First-principles data

Boltzmann equation in PET-MAD, on a structure that the potential relaxed and DFT didn't run on K3Na2LiP18 (P1), temperature: 300 finished: ratio of coherences' conductivity κC to total lattice thermal conductivity at 300 K (Boltzmann equation, machine-learned force field) = 56.04 %, fraction of the scattering of heat-carrying phonons arising from four-phonon (4ph) processes at 300 K in a Boltzmann transport calculation with a machine learning interatomic potential (MLIP) = 22.5 %, Λ at κ_cum/κL = 0.5 (MLP-based phonon BTE, 300 K) = 4.9 nm, lattice thermal conductivity along the a axis at 300 K from the Boltzmann transport equation with a machine learning interatomic potential = 0.25 W m-1 K-1, κph,b (300 K, MLIP + BTE) = 0.31 W m-1 K-1, c-axis lattice thermal conductivity at 300 K from the Boltzmann transport equation with a machine-learned potential = 0.29 W m-1 K-1
Boltzmann equation in PET-MAD, on a structure that the potential relaxed and DFT didn't run on tetragonal Ba1 Mg1 Si1 Sr4 Te4 (P4/nmm), temperature: 300 finished: ratio of coherences' conductivity κC to total lattice thermal conductivity at 300 K (Boltzmann equation, machine-learned force field) = 4.04 %, fraction of the scattering of heat-carrying phonons arising from four-phonon (4ph) processes at 300 K in a Boltzmann transport calculation with a machine learning interatomic potential (MLIP) = 11.3 %, Λ at κ_cum/κL = 0.5 (MLP-based phonon BTE, 300 K) = 23.1 nm, lattice thermal conductivity along the a axis at 300 K from the Boltzmann transport equation with a machine learning interatomic potential = 6.22 W m-1 K-1, κph,b (300 K, MLIP + BTE) = 6.22 W m-1 K-1, c-axis lattice thermal conductivity at 300 K from the Boltzmann transport equation with a machine-learned potential = 1.79 W m-1 K-1
Boltzmann equation in PET-MAD, on a structure that the potential relaxed and DFT didn't run on K5CaGePO8 (P21), temperature: 300 finished: ratio of coherences' conductivity κC to total lattice thermal conductivity at 300 K (Boltzmann equation, machine-learned force field) = 57.67 %, fraction of the scattering of heat-carrying phonons arising from four-phonon (4ph) processes at 300 K in a Boltzmann transport calculation with a machine learning interatomic potential (MLIP) = 16.7 %, Λ at κ_cum/κL = 0.5 (MLP-based phonon BTE, 300 K) = 3.3 nm, lattice thermal conductivity along the a axis at 300 K from the Boltzmann transport equation with a machine learning interatomic potential = 0.66 W m-1 K-1, κph,b (300 K, MLIP + BTE) = 0.93 W m-1 K-1, c-axis lattice thermal conductivity at 300 K from the Boltzmann transport equation with a machine-learned potential = 0.71 W m-1 K-1
Boltzmann equation in PET-MAD, on a structure that the potential relaxed and DFT didn't run on trigonal N3 Sc1 Y2 (P3̄m1), temperature: 300 finished: ratio of coherences' conductivity κC to total lattice thermal conductivity at 300 K (Boltzmann equation, machine-learned force field) = 4.05 %, fraction of the scattering of heat-carrying phonons arising from four-phonon (4ph) processes at 300 K in a Boltzmann transport calculation with a machine learning interatomic potential (MLIP) = 7.2 %, Λ at κ_cum/κL = 0.5 (MLP-based phonon BTE, 300 K) = 25.9 nm, lattice thermal conductivity along the a axis at 300 K from the Boltzmann transport equation with a machine learning interatomic potential = 10.25 W m-1 K-1, κph,b (300 K, MLIP + BTE) = 10.25 W m-1 K-1, c-axis lattice thermal conductivity at 300 K from the Boltzmann transport equation with a machine-learned potential = 10.83 W m-1 K-1
Boltzmann equation in PET-MAD, on a structure that the potential relaxed and DFT didn't run on cubic Ir1 Sb1 Te1 (P2₁3), temperature: 300 finished: ratio of coherences' conductivity κC to total lattice thermal conductivity at 300 K (Boltzmann equation, machine-learned force field) = 0.45 %, fraction of the scattering of heat-carrying phonons arising from four-phonon (4ph) processes at 300 K in a Boltzmann transport calculation with a machine learning interatomic potential (MLIP) = 4.1 %, Λ at κ_cum/κL = 0.5 (MLP-based phonon BTE, 300 K) = 80.4 nm, lattice thermal conductivity along the a axis at 300 K from the Boltzmann transport equation with a machine learning interatomic potential = 16.97 W m-1 K-1, κph,b (300 K, MLIP + BTE) = 16.97 W m-1 K-1, c-axis lattice thermal conductivity at 300 K from the Boltzmann transport equation with a machine-learned potential = 16.97 W m-1 K-1
Boltzmann equation in PET-MAD, on a structure that the potential relaxed and DFT didn't run on rhombohedral O12 Sc6 W1 (R3̄), temperature: 300 finished: ratio of coherences' conductivity κC to total lattice thermal conductivity at 300 K (Boltzmann equation, machine-learned force field) = 25.86 %, fraction of the scattering of heat-carrying phonons arising from four-phonon (4ph) processes at 300 K in a Boltzmann transport calculation with a machine learning interatomic potential (MLIP) = 12.2 %, Λ at κ_cum/κL = 0.5 (MLP-based phonon BTE, 300 K) = 4.7 nm, lattice thermal conductivity along the a axis at 300 K from the Boltzmann transport equation with a machine learning interatomic potential = 2.51 W m-1 K-1, κph,b (300 K, MLIP + BTE) = 2.51 W m-1 K-1, c-axis lattice thermal conductivity at 300 K from the Boltzmann transport equation with a machine-learned potential = 2.53 W m-1 K-1
Boltzmann equation in PET-MAD, on a structure that the potential relaxed and DFT didn't run on Ga4O3N2 (P63/mmc), temperature: 300 finished: ratio of coherences' conductivity κC to total lattice thermal conductivity at 300 K (Boltzmann equation, machine-learned force field) = 4.38 %, fraction of the scattering of heat-carrying phonons arising from four-phonon (4ph) processes at 300 K in a Boltzmann transport calculation with a machine learning interatomic potential (MLIP) = 7.2 %, Λ at κ_cum/κL = 0.5 (MLP-based phonon BTE, 300 K) = 17.6 nm, lattice thermal conductivity along the a axis at 300 K from the Boltzmann transport equation with a machine learning interatomic potential = 10.66 W m-1 K-1, κph,b (300 K, MLIP + BTE) = 10.66 W m-1 K-1, c-axis lattice thermal conductivity at 300 K from the Boltzmann transport equation with a machine-learned potential = 6.64 W m-1 K-1
Boltzmann equation in PET-MAD, on a structure that the potential relaxed and DFT didn't run on orthorhombic Bi1 In1 K1 P1 Sb2 (Pnma), temperature: 300 finished: ratio of coherences' conductivity κC to total lattice thermal conductivity at 300 K (Boltzmann equation, machine-learned force field) = 3.76 %, fraction of the scattering of heat-carrying phonons arising from four-phonon (4ph) processes at 300 K in a Boltzmann transport calculation with a machine learning interatomic potential (MLIP) = 9.9 %, Λ at κ_cum/κL = 0.5 (MLP-based phonon BTE, 300 K) = 15.8 nm, lattice thermal conductivity along the a axis at 300 K from the Boltzmann transport equation with a machine learning interatomic potential = 0.76 W m-1 K-1, κph,b (300 K, MLIP + BTE) = 2.93 W m-1 K-1, c-axis lattice thermal conductivity at 300 K from the Boltzmann transport equation with a machine-learned potential = 0.54 W m-1 K-1
Boltzmann equation in PET-MAD, on a structure that the potential relaxed and DFT didn't run on CdBeTe2 (R3m), temperature: 300 finished: ratio of coherences' conductivity κC to total lattice thermal conductivity at 300 K (Boltzmann equation, machine-learned force field) = 0.62 %, fraction of the scattering of heat-carrying phonons arising from four-phonon (4ph) processes at 300 K in a Boltzmann transport calculation with a machine learning interatomic potential (MLIP) = 17.0 %, Λ at κ_cum/κL = 0.5 (MLP-based phonon BTE, 300 K) = 80.8 nm, lattice thermal conductivity along the a axis at 300 K from the Boltzmann transport equation with a machine learning interatomic potential = 8.36 W m-1 K-1, κph,b (300 K, MLIP + BTE) = 8.36 W m-1 K-1, c-axis lattice thermal conductivity at 300 K from the Boltzmann transport equation with a machine-learned potential = 7.23 W m-1 K-1
Boltzmann equation in PET-MAD, on a structure that the potential relaxed and DFT didn't run on monoclinic O7 Pd3 Zn1 (C2/m), temperature: 300 finished: ratio of coherences' conductivity κC to total lattice thermal conductivity at 300 K (Boltzmann equation, machine-learned force field) = 2.00 %, fraction of the scattering of heat-carrying phonons arising from four-phonon (4ph) processes at 300 K in a Boltzmann transport calculation with a machine learning interatomic potential (MLIP) = 13.0 %, Λ at κ_cum/κL = 0.5 (MLP-based phonon BTE, 300 K) = 67.0 nm, lattice thermal conductivity along the a axis at 300 K from the Boltzmann transport equation with a machine learning interatomic potential = 15.42 W m-1 K-1, κph,b (300 K, MLIP + BTE) = 26.79 W m-1 K-1, c-axis lattice thermal conductivity at 300 K from the Boltzmann transport equation with a machine-learned potential = 17.58 W m-1 K-1
Boltzmann equation in PET-MAD, on a structure that the potential relaxed and DFT didn't run on tetragonal Be1 Li2 S4 Si1 (I4̄), temperature: 300 finished: ratio of coherences' conductivity κC to total lattice thermal conductivity at 300 K (Boltzmann equation, machine-learned force field) = 0.77 %, fraction of the scattering of heat-carrying phonons arising from four-phonon (4ph) processes at 300 K in a Boltzmann transport calculation with a machine learning interatomic potential (MLIP) = 9.6 %, Λ at κ_cum/κL = 0.5 (MLP-based phonon BTE, 300 K) = 85.7 nm, lattice thermal conductivity along the a axis at 300 K from the Boltzmann transport equation with a machine learning interatomic potential = 14.30 W m-1 K-1, κph,b (300 K, MLIP + BTE) = 14.30 W m-1 K-1, c-axis lattice thermal conductivity at 300 K from the Boltzmann transport equation with a machine-learned potential = 16.14 W m-1 K-1
Boltzmann equation in PET-MAD, on a structure that the potential relaxed and DFT didn't run on rhombohedral Cu3 Nb1 Se3 Te1 (R3m), temperature: 300 finished: ratio of coherences' conductivity κC to total lattice thermal conductivity at 300 K (Boltzmann equation, machine-learned force field) = 1.26 %, fraction of the scattering of heat-carrying phonons arising from four-phonon (4ph) processes at 300 K in a Boltzmann transport calculation with a machine learning interatomic potential (MLIP) = 10.4 %, Λ at κ_cum/κL = 0.5 (MLP-based phonon BTE, 300 K) = 97.0 nm, lattice thermal conductivity along the a axis at 300 K from the Boltzmann transport equation with a machine learning interatomic potential = 5.30 W m-1 K-1, κph,b (300 K, MLIP + BTE) = 5.30 W m-1 K-1, c-axis lattice thermal conductivity at 300 K from the Boltzmann transport equation with a machine-learned potential = 5.32 W m-1 K-1
Boltzmann equation in PET-MAD, on a structure that the potential relaxed and DFT didn't run on rhombohedral O3 Sc2 (R3̄c), temperature: 300 finished: ratio of coherences' conductivity κC to total lattice thermal conductivity at 300 K (Boltzmann equation, machine-learned force field) = 4.00 %, fraction of the scattering of heat-carrying phonons arising from four-phonon (4ph) processes at 300 K in a Boltzmann transport calculation with a machine learning interatomic potential (MLIP) = 4.0 %, Λ at κ_cum/κL = 0.5 (MLP-based phonon BTE, 300 K) = 43.7 nm, lattice thermal conductivity along the a axis at 300 K from the Boltzmann transport equation with a machine learning interatomic potential = 14.82 W m-1 K-1, κph,b (300 K, MLIP + BTE) = 14.82 W m-1 K-1, c-axis lattice thermal conductivity at 300 K from the Boltzmann transport equation with a machine-learned potential = 16.60 W m-1 K-1; vs experiment: O3 Sc2 (Ia-3): thermal conductivity 18 W/(m K) (295 K); O3 Sc2 (cubic, Ia-3): thermal conductivity 18 W/(m K)
Boltzmann equation in PET-MAD, on a structure that the potential relaxed and DFT didn't run on rhombohedral Mg3 O6 W1 (R3), temperature: 300 finished: ratio of coherences' conductivity κC to total lattice thermal conductivity at 300 K (Boltzmann equation, machine-learned force field) = 5.84 %, fraction of the scattering of heat-carrying phonons arising from four-phonon (4ph) processes at 300 K in a Boltzmann transport calculation with a machine learning interatomic potential (MLIP) = 3.3 %, Λ at κ_cum/κL = 0.5 (MLP-based phonon BTE, 300 K) = 30.8 nm, lattice thermal conductivity along the a axis at 300 K from the Boltzmann transport equation with a machine learning interatomic potential = 6.53 W m-1 K-1, κph,b (300 K, MLIP + BTE) = 6.53 W m-1 K-1, c-axis lattice thermal conductivity at 300 K from the Boltzmann transport equation with a machine-learned potential = 6.72 W m-1 K-1
Boltzmann equation in PET-MAD, on a structure that the potential relaxed and DFT didn't run on tetragonal Ag2 Cd1 Sn1 Te4 (I4̄), temperature: 300 finished: ratio of coherences' conductivity κC to total lattice thermal conductivity at 300 K (Boltzmann equation, machine-learned force field) = 7.53 %, fraction of the scattering of heat-carrying phonons arising from four-phonon (4ph) processes at 300 K in a Boltzmann transport calculation with a machine learning interatomic potential (MLIP) = 28.4 %, Λ at κ_cum/κL = 0.5 (MLP-based phonon BTE, 300 K) = 65.5 nm, lattice thermal conductivity along the a axis at 300 K from the Boltzmann transport equation with a machine learning interatomic potential = 1.21 W m-1 K-1, κph,b (300 K, MLIP + BTE) = 1.21 W m-1 K-1, c-axis lattice thermal conductivity at 300 K from the Boltzmann transport equation with a machine-learned potential = 1.13 W m-1 K-1
Boltzmann equation in PET-MAD, on a structure that the potential relaxed and DFT didn't run on MgGa2ZrN4 (P3m1), temperature: 300 finished: ratio of coherences' conductivity κC to total lattice thermal conductivity at 300 K (Boltzmann equation, machine-learned force field) = 0.45 %, fraction of the scattering of heat-carrying phonons arising from four-phonon (4ph) processes at 300 K in a Boltzmann transport calculation with a machine learning interatomic potential (MLIP) = 4.2 %, Λ at κ_cum/κL = 0.5 (MLP-based phonon BTE, 300 K) = 77.0 nm, lattice thermal conductivity along the a axis at 300 K from the Boltzmann transport equation with a machine learning interatomic potential = 38.12 W m-1 K-1, κph,b (300 K, MLIP + BTE) = 38.12 W m-1 K-1, c-axis lattice thermal conductivity at 300 K from the Boltzmann transport equation with a machine-learned potential = 19.17 W m-1 K-1
Boltzmann equation in PET-MAD, on a structure that the potential relaxed and DFT didn't run on orthorhombic Ga1 Ir1 Se3 (Pnma), temperature: 300 finished: ratio of coherences' conductivity κC to total lattice thermal conductivity at 300 K (Boltzmann equation, machine-learned force field) = 0.58 %, fraction of the scattering of heat-carrying phonons arising from four-phonon (4ph) processes at 300 K in a Boltzmann transport calculation with a machine learning interatomic potential (MLIP) = 5.2 %, Λ at κ_cum/κL = 0.5 (MLP-based phonon BTE, 300 K) = 86.4 nm, lattice thermal conductivity along the a axis at 300 K from the Boltzmann transport equation with a machine learning interatomic potential = 5.88 W m-1 K-1, κph,b (300 K, MLIP + BTE) = 23.26 W m-1 K-1, c-axis lattice thermal conductivity at 300 K from the Boltzmann transport equation with a machine-learned potential = 5.34 W m-1 K-1
Boltzmann equation in PET-MAD, on a structure that the potential relaxed and DFT didn't run on MgZnO2 (P4/mmm), temperature: 300, grain: 20 finished: ratio of coherences' conductivity κC to total lattice thermal conductivity at 300 K (Boltzmann equation, machine-learned force field) = 2.60 %, fraction of the scattering of heat-carrying phonons arising from four-phonon (4ph) processes at 300 K in a Boltzmann transport calculation with a machine learning interatomic potential (MLIP) = 8.5 %, Λ at κ_cum/κL = 0.5 (MLP-based phonon BTE, 300 K) = 50.2 nm, lattice thermal conductivity along the a axis at 300 K from the Boltzmann transport equation with a machine learning interatomic potential = 18.04 W m-1 K-1, κph,b (300 K, MLIP + BTE) = 18.04 W m-1 K-1, c-axis lattice thermal conductivity at 300 K from the Boltzmann transport equation with a machine-learned potential = 13.71 W m-1 K-1
Boltzmann equation in PET-MAD, on a structure that the potential relaxed and DFT didn't run on trigonal La1 O6 Rh1 Te1 (P312), temperature: 300 finished: ratio of coherences' conductivity κC to total lattice thermal conductivity at 300 K (Boltzmann equation, machine-learned force field) = 2.69 %, fraction of the scattering of heat-carrying phonons arising from four-phonon (4ph) processes at 300 K in a Boltzmann transport calculation with a machine learning interatomic potential (MLIP) = 6.1 %, Λ at κ_cum/κL = 0.5 (MLP-based phonon BTE, 300 K) = 23.5 nm, lattice thermal conductivity along the a axis at 300 K from the Boltzmann transport equation with a machine learning interatomic potential = 6.51 W m-1 K-1, κph,b (300 K, MLIP + BTE) = 6.51 W m-1 K-1, c-axis lattice thermal conductivity at 300 K from the Boltzmann transport equation with a machine-learned potential = 4.76 W m-1 K-1
Boltzmann equation in PET-OMat, on a structure that the potential relaxed and DFT didn't run on orthorhombic Hg1 Np1 O4 (Cmmm), temperature: 300 finished: ratio of coherences' conductivity κC to total lattice thermal conductivity at 300 K (Boltzmann equation, machine-learned force field) = 3.00 %, fraction of the scattering of heat-carrying phonons arising from four-phonon (4ph) processes at 300 K in a Boltzmann transport calculation with a machine learning interatomic potential (MLIP) = 21.0 %, Λ at κ_cum/κL = 0.5 (MLP-based phonon BTE, 300 K) = 12.7 nm, lattice thermal conductivity along the a axis at 300 K from the Boltzmann transport equation with a machine learning interatomic potential = 5.07 W m-1 K-1, κph,b (300 K, MLIP + BTE) = 1.00 W m-1 K-1, c-axis lattice thermal conductivity at 300 K from the Boltzmann transport equation with a machine-learned potential = 7.01 W m-1 K-1
Boltzmann equation in PET-MAD, on a structure that the potential relaxed and DFT didn't run on ZrSnO4 (Cmmm), temperature: 300 finished: ratio of coherences' conductivity κC to total lattice thermal conductivity at 300 K (Boltzmann equation, machine-learned force field) = 1.05 %, fraction of the scattering of heat-carrying phonons arising from four-phonon (4ph) processes at 300 K in a Boltzmann transport calculation with a machine learning interatomic potential (MLIP) = 3.9 %, Λ at κ_cum/κL = 0.5 (MLP-based phonon BTE, 300 K) = 53.4 nm, lattice thermal conductivity along the a axis at 300 K from the Boltzmann transport equation with a machine learning interatomic potential = 23.19 W m-1 K-1, κph,b (300 K, MLIP + BTE) = 25.09 W m-1 K-1, c-axis lattice thermal conductivity at 300 K from the Boltzmann transport equation with a machine-learned potential = 39.81 W m-1 K-1
Boltzmann equation in PET-MAD, on a structure that the potential relaxed and DFT didn't run on trigonal La1 Mg2 N4 Ta1 (P3₁21), temperature: 300 finished: ratio of coherences' conductivity κC to total lattice thermal conductivity at 300 K (Boltzmann equation, machine-learned force field) = 15.68 %, fraction of the scattering of heat-carrying phonons arising from four-phonon (4ph) processes at 300 K in a Boltzmann transport calculation with a machine learning interatomic potential (MLIP) = 6.2 %, Λ at κ_cum/κL = 0.5 (MLP-based phonon BTE, 300 K) = 38.1 nm, lattice thermal conductivity along the a axis at 300 K from the Boltzmann transport equation with a machine learning interatomic potential = 2.51 W m-1 K-1, κph,b (300 K, MLIP + BTE) = 2.51 W m-1 K-1, c-axis lattice thermal conductivity at 300 K from the Boltzmann transport equation with a machine-learned potential = 3.08 W m-1 K-1
Boltzmann equation in PET-MAD, on a structure that the potential relaxed and DFT didn't run on tetragonal Co2 Fe2 Ge6 Ni2 Ti3 W3 (P4̄m2), temperature: 300 finished: ratio of coherences' conductivity κC to total lattice thermal conductivity at 300 K (Boltzmann equation, machine-learned force field) = 1.87 %, fraction of the scattering of heat-carrying phonons arising from four-phonon (4ph) processes at 300 K in a Boltzmann transport calculation with a machine learning interatomic potential (MLIP) = 3.6 %, Λ at κ_cum/κL = 0.5 (MLP-based phonon BTE, 300 K) = 46.2 nm, lattice thermal conductivity along the a axis at 300 K from the Boltzmann transport equation with a machine learning interatomic potential = 13.49 W m-1 K-1, κph,b (300 K, MLIP + BTE) = 13.49 W m-1 K-1, c-axis lattice thermal conductivity at 300 K from the Boltzmann transport equation with a machine-learned potential = 7.57 W m-1 K-1
Boltzmann equation in PET-MAD, on a structure that the potential relaxed and DFT didn't run on monoclinic As1 Cd3 Hg1 P3 Sb4 (P2₁), temperature: 300 finished: ratio of coherences' conductivity κC to total lattice thermal conductivity at 300 K (Boltzmann equation, machine-learned force field) = 8.97 %, fraction of the scattering of heat-carrying phonons arising from four-phonon (4ph) processes at 300 K in a Boltzmann transport calculation with a machine learning interatomic potential (MLIP) = 11.5 %, Λ at κ_cum/κL = 0.5 (MLP-based phonon BTE, 300 K) = 56.9 nm, lattice thermal conductivity along the a axis at 300 K from the Boltzmann transport equation with a machine learning interatomic potential = 0.99 W m-1 K-1, κph,b (300 K, MLIP + BTE) = 0.95 W m-1 K-1, c-axis lattice thermal conductivity at 300 K from the Boltzmann transport equation with a machine-learned potential = 1.05 W m-1 K-1